[r²SCAN+rVV10] PtSe6SnV (P3m1, No. 156): calculated band-gap energy = 0.0 eV
[r²SCAN+D4] cubic perovskite potassium calcium fluoride: volume = 17 Å³/atom
[GGA-PBE] MgMn2Te3 (P-3m1), on the lattice of CdMn2Te3: calculated band-gap energy = 0.2 eV
[PBE+D3(BJ)] β-quartz silica, +2% biaxial strain in the (0001) plane, other dimensions held (remark: doubtful): hole effective mass (harmonic mean over directions) = 3.008 m_0
[GGA-PBEsol] Mg2O4Zr (Imma, No. 74): lattice constant a = 6.047 Å, cell parameter along the b axis = 6.306 Å, lattice constant c = 8.652 Å, crystal density = 4.103 g/cm^3, average nearest-neighbor distance ⟨dNN⟩ = 2.036 Å, shortest O nearest-neighbour distance = 2.014 Å
[PBE+D3(BJ)] ordered AlSe0.5S0.5 (P-6m2, No. 187), +4.5% biaxial strain in the (0001) plane, other dimensions held: average nearest-neighbor distance ⟨dNN⟩ = 2.433 Å, shortest S nearest-neighbour distance = 2.390 Å, largest S–ligand distance in the first coordination shell = 2.390 Å
[GGA-PBE] Hf2Zr2NbN5 (I4/mmm), -1% biaxial strain in the (110) plane: lattice constant a = 3.192 Å, lattice constant c = 22.56 Å, crystal density = 10.15 g/cm^3, average nearest-neighbor distance ⟨dNN⟩ = 2.225 Å, shortest N nearest-neighbour distance = 2.182 Å, largest N–ligand distance in the first coordination shell = 2.314 Å
[GGA-PBE] GaAl2BN4 (P3m1): electron band mass = 0.33 m_0
[r²SCAN] Al3NPAs (P3m1), -1% biaxial strain in the (0001) plane: frequency of the lowest Γ-point optical mode (negative values denote imaginary frequencies) = 84.95 cm⁻¹
[PET-OMAD-S (machine-learned potential)] Hf2N5Nb2Ti (I4mm, No. 107): E_form = -1.6 eV atom⁻¹
[PBE+D3(BJ)] GaS (gallium(II) sulfide) (R3m, No. 160): volume = 21 Å³/atom [experiment: GaS (P63/mmc): volume 21.57 Å³/atom (diffraction)]
[MACE-MPA-0 (machine-learned potential)] Cd2STe (P3m1): volume = 31 Å³/atom